Simulation summary

Within r²SCAN, tetragonal Zn<sub>3</sub>O<sub>2</sub> (#115) is found to have a volume of 12.3 Å³ per atom.

monoclinic CeVO<sub>4</sub> (#12) was studied in r²SCAN, where its volume equals 13.5 Å³ per atom. Measurements on CeVO4 (I41/amd) find a volume of 14.73 Å³/atom (diffraction).

monoclinic Sc<sub>2</sub>GaO<sub>4</sub> (#12) was studied in r²SCAN, where its volume equals 12.0 Å³ per atom.

V3ZnN (Pm-3m) (no spin) was studied in r²SCAN, where its volume equals 11.9 Å³ per atom.

monoclinic SrGaO (#12) was studied in r²SCAN, where its volume equals 18.9 Å³ per atom.

Within r²SCAN+rVV10, AgHf2Se4 (P2/m) is found to have a volume of 23.2 Å³ per atom.

tetragonal Ta<sub>2</sub>PbSe (#129) was studied in r²SCAN, where its volume equals 22.8 Å³ per atom.

trigonal Ca<sub>4</sub>NiO<sub>5</sub> (#164) was studied in r²SCAN+U, where its volume equals 12.7 Å³ per atom.

Within r²SCAN+rVV10, InSn3Sb (Cm) is found to have a volume of 27.1 Å³ per atom.

Within r²SCAN, monoclinic Si<sub>4</sub>CN<sub>4</sub> (#4) is found to have a volume of 10.6 Å³ per atom.

Within r²SCAN, Hf2W3Tc2Zn (P4/mmm) is found to have a volume of 16.5 Å³ per atom.

Within r²SCAN, tetragonal HfO<sub>2</sub> is found to have a volume of 11.1 Å³ per atom. Measurements on HfO2 (P21/c) find a volume of 11.53 Å³/atom (diffraction).

rhombohedral CuAlMo<sub>2</sub>N<sub>4</sub> (#166) was studied in r²SCAN, where its volume equals 10.0 Å³ per atom.

Within r²SCAN+rVV10, RuAs4 (P21/c) (no spin) is found to have a volume of 18.7 Å³ per atom.

tetragonal Sc<sub>2</sub>Au<sub>4</sub>ZnAl (#123) was studied in r²SCAN, where its volume equals 17.5 Å³ per atom.

Within r²SCAN, rhombohedral YAu<sub>3</sub>O<sub>6</sub> (#148) is found to have a volume of 12.9 Å³ per atom.